cubic Be4Cu3Pt (110) (space group Im-3m)
functional: DFT-r2SCAN
surface energy: 1.75 J/m2

Chevrel-type CdMo6S8
functional: DFT-r2SCAN
volume: 18.5 Å³/atom

triclinic AlBi5O21Si5Ti (space group P1)
functional: B3LYP
calculated band gap: 4.50 eV

orthorhombic O5Sm2Ti
functional: DFT-HSE06
remark: 4f levels left out
calculated least direct gap: 5.35 eV
experiment: O5Sm2Ti (Pnma): optical gap 4.7 eV (film, 298 K, oxidised Sm/TiO2 bilayer on quartz, Tauc plot)

orthorhombic Ca2S4Sn (space group Pbam)
functional: r2SCAN+rVV10
density: 3.44 g/cm³
energy above competing phases: 17 meV/atom
cohesive energy: 4.50 eV/atom
experiment: Ca2S4Sn (orthorhombic, Pnma): density 2.9256 g/cm³ (calculated from X-ray cell)

monoclinic S2Ti (space group C2/m)
functional: r2SCAN+rVV10
volume: 23.9 Å³/atom
experiment: S2Ti (P-3m1): volume 19.14 Å³/atom (diffraction)

orthorhombic CuInTe2 (space group Pmc21)
functional: r2SCAN+rVV10
density: 6.04 g/cm³
energy above competing phases: 10 meV/atom
cohesive energy: 3.27 eV/atom
experiment: CuInTe2 (I-42d): cohesive energy 2.78 eV per atom (heat of atomization); CuInTe2 (chalcopyrite, I-42d): density 6.1 g/cm³

monoclinic C3HfTa2 (space group C2/m)
functional: DFT-r2SCAN
volume: 11.5 Å³/atom

tetragonal CuFe (space group P4/nmm)
functional: DFT-r2SCAN
magnetic moment: 1.44 μB/atom
experiment: CuFe (alloy, Fm-3m): saturation moment per atom 1.162 μB (0 K, saturation magnetization)

trigonal H2Hf5N6 (0001) (space group P-3m1)
functional: DFT-r2SCAN
surface energy: 0.10 J/m2

tetragonal BeN2Si (space group P41212)
functional: DFT-HSE06
formation energy: -1.28 eV/atom

hexagonal BaLa3S4 (space group P63/mmc), neutral sulfur vacancy
functional: r2SCAN+rVV10
change of the net moment by a vacancy: 0.00 μB

monoclinic As3Cs5O10 (space group C2/c)
functional: r2SCAN+rVV10
density: 4.67 g/cm³
energy above competing phases: 11 meV/atom
cohesive energy: 4.14 eV/atom

Cs16Ag7BiIn8Cl48 (space group Fm-3m)
functional: DFT-r2SCAN
shear modulus: 12 GPa
Young's modulus: 33 GPa

monoclinic Ba14CsGdNi16O32 (space group Pm)
functional: r2SCAN+U
remark: the magnetic order is undecided
magnetic moment: 0.08 μB/atom

orthorhombic AsSeTa4 (space group Pmma)
functional: r2SCAN+rVV10
bulk modulus: 96 GPa

Ti2SbTe2 (space group P63/mmc)
functional: r2SCAN+rVV10
volume: 25.3 Å³/atom

rhombohedral CaMgS2 (space group R-3m)
functional: DFT-r2SCAN
density: 2.63 g/cm³
energy above competing phases: 28 meV/atom
cohesive energy: 4.47 eV/atom

Rb2NaGaF6 (space group Fm-3m), (100) surface
functional: DFT-r2SCAN
surface energy: 0.53 J/m2

orthorhombic GaMg4NbRh4 (space group Amm2)
functional: DFT-r2SCAN
formation energy: -0.55 eV/atom

tetragonal Bi15Co13Zr15 (space group I-4m2)
functional: DFT-r2SCAN
largest atomic moment: 0.38 μB
magnetisation: 0.00 T
size of the spin polarisation at Fermi level: 0.00 %
lead of parallel spins over the best other order: -8 meV per magnetic atom

BiScSnO6 (space group Pnc2)
functional: r2SCAN+rVV10
magnetic moment: 0.00 μB/atom

Lu11AgTa4O28 (space group C2)
functional: r2SCANh
magnetic moment: 0.00 μB/atom

orthorhombic Fe2O6W (space group Pbcn)
functional: r2SCAN+U
magnetic moment: 0.00 μB/atom